Calculations on Zr2Hf2C3N [R-3m, #166] with DFT (PBE) yield a density of states within about 0.2 eV of the Fermi energy of 0.151 states/eV per atom.

Calculations on Ta3NbRu4 [I4/mmm] with PBE+SOC yield a density of states within about 0.2 eV of the Fermi energy of 0.895 states/eV per atom.

With DFT (PBE), we obtain for NbZrHfN3 [Imm2, #44] (+0.8% (001) biaxial strain) a density of states within about 0.2 eV of the Fermi energy of 0.341 states/eV per atom, an elastic strain energy of 2.038 meV/atom and a mean biaxial stress (tension positive) of 3.877 GPa.

With LDA (VWN), we obtain for GaBAsSb [P3m1, #156] a density of states within about 0.2 eV of the Fermi energy of 0.401 states/eV per atom and an average electron speed at the Fermi level of 8.333 10⁵ m/s.

With DFT (PBE), we obtain for a two-dimensional structure of NbSSe a density of states within about 0.2 eV of the Fermi energy of 0.939 states/eV per atom and an average two-dimensional elastic modulus E2D of 84.22 N/m.

With DFT (r2SCAN), we obtain for cubic perovskite MoPbO3 a density of states within about 0.2 eV of the Fermi energy of 0.405 states/eV per atom.

With DFT (r2SCAN), we obtain for IrLaGe3 [I4mm, #107] (-1% (001) biaxial strain) a density of states within about 0.2 eV of the Fermi energy of 0.274 states/eV per atom, an elastic strain energy of 2.833 meV/atom and a mean biaxial stress (tension positive) of -2.145 GPa.

Calculations on a two-dimensional structure of niobium(IV) selenide with DFT (PBE) yield a density of states within about 0.2 eV of the Fermi energy of 0.877 states/eV per atom.

Calculations on elemental chromium [Im-3m, #229] with DFT (r2SCAN) (remark: doubtful) yield a density of states within about 0.2 eV of the Fermi energy of 0.600 states/eV per atom, an average electron speed at the Fermi level of 5.663 10⁵ m/s, a shear modulus (VRH average) of 141.7 GPa, a modulus of elasticity (Hill average) of 363.6 GPa, a C11 of 543.3 GPa and a C12 of 147.5 GPa. Experimentally, it has a shear modulus of 115 GPa (293 K, isotropic aggregate), a Young's modulus of 279 GPa (293 K), a C11 of 350 GPa (bcc, single crystal, 298 K) and a C12 of 66 GPa (single crystal).

Calculations on A15 Ta3Ge [Pm-3n, #223] with DFT (PBE) yield a density of states within about 0.2 eV of the Fermi energy of 1.085 states/eV per atom.

Calculations on Al2PSb [P4/mmm] with WC yield a density of states within about 0.2 eV of the Fermi energy of 0.512 states/eV per atom and an average electron speed at the Fermi level of 5.957 10⁵ m/s.

With DFT (PBE), we obtain for TaTi [Cmmm, #65] (+2.4% [100] uniaxial strain) a density of states within about 0.2 eV of the Fermi energy of 1.861 states/eV per atom, an average electron speed at the Fermi level of 3.419 10⁵ m/s, an elastic strain energy of 2.229 meV/atom and a uniaxial stress (tension positive) of 1.518 GPa.

With DFT (PBEsol), we obtain for V2NbSi6 [C222, #21] a density of states within about 0.2 eV of the Fermi energy of 0.490 states/eV per atom.

Calculations on Tl2CaLi [F-43m, #216] with TPSS yield a density of states within about 0.2 eV of the Fermi energy of 0.567 states/eV per atom and an average electron speed at the Fermi level of 6.081 10⁵ m/s.

With DFT (PBEsol), we obtain for SrRuO3 [I4/mcm] (+1.5% biaxial strain in the (001) plane, other dimensions held) a density of states within about 0.2 eV of the Fermi energy of 0.563 states/eV per atom, a spin polarization P close to the Fermi level of -20.70 %, a maximum atom-resolved spin moment of 1.121 μB, an elastic strain energy of 6.241 meV/atom and a mean biaxial stress (tension positive) of 5.771 GPa. Experiment gives unstrained SrRuO3 (Pnma) an ordered moment of 1.4 μB (for Ru, neutron powder diffraction).

With DFT-LDA, we obtain for aluminium (initial space group I4/mmm) a density of states within about 0.2 eV of the Fermi energy of 0.368 states/eV per atom, an average electron speed at the Fermi level of 14.99 10⁵ m/s, a shear modulus (VRH average) of 36.26 GPa, a modulus of elasticity (Hill average) of 95.05 GPa, a C11 of 128.9 GPa and a C12 of 61.04 GPa. Experimentally, it has a shear modulus of 26.1 GPa (293 K), a Young's modulus of 70 GPa (bulk), a C11 of 107 GPa (face-centred cubic, literature experiment) and a C12 of 62.2 GPa (fcc, single crystal, 298 K).

With DFT (r2SCAN), we obtain for siderite (iron(II) carbonate) a density of states within about 0.2 eV of the Fermi energy of 0.808 states/eV per atom, a spin polarization P close to the Fermi level of -100 % and a maximum atom-resolved spin moment of 3.466 μB. In the lab, it shows an ordered moment of 5 μB (calcite type, for Fe, neutron diffraction).

Calculations on Ru4NbMoTi2 [Pmmm, #47] (-1.2% (100) biaxial strain) with WC yield a density of states within about 0.2 eV of the Fermi energy of 0.860 states/eV per atom.

With DFT (PBE), we obtain for Pd2GeSi [Pmn21] (+1.5% uniaxial strain along [001]) a density of states within about 0.2 eV of the Fermi energy of 0.282 states/eV per atom, an elastic strain energy of 1.103 meV/atom and a uniaxial stress (tension positive) of 1.563 GPa.

Calculations on Ti2NbHfSi4 [Pmmm, #47] (+1.6% (100) biaxial strain) with SCAN yield a density of states within about 0.2 eV of the Fermi energy of 0.514 states/eV per atom.

With rSCAN, we obtain for FeB-type NiY ((001) plane strained biaxially by +1.6%, remaining dimensions unchanged) a density of states within about 0.2 eV of the Fermi energy of 0.711 states/eV per atom.

Calculations on ReSnTe4 [P3m1, #156] with rev-vdW-DF2 yield a density of states within about 0.2 eV of the Fermi energy of 0.852 states/eV per atom.

With DFT (r2SCAN), we obtain for delta-tungsten mononitride [P-6m2, #187] (+0.5% [1-100] uniaxial strain) a density of states within about 0.2 eV of the Fermi energy of 0.493 states/eV per atom, an average electron speed at the Fermi level of 7.285 10⁵ m/s, an elastic strain energy of 0.376 meV/atom and a uniaxial stress (tension positive) of 2.695 GPa.

Calculations on GaBSb2 [P3m1] with DFT (PBEsol) yield a density of states within about 0.2 eV of the Fermi energy of 0.122 states/eV per atom, a shear modulus (VRH average) of 38.99 GPa, a modulus of elasticity (Hill average) of 98.45 GPa, a C11 of 114.6 GPa, a C12 of 46.81 GPa and a C13 of 33.36 GPa.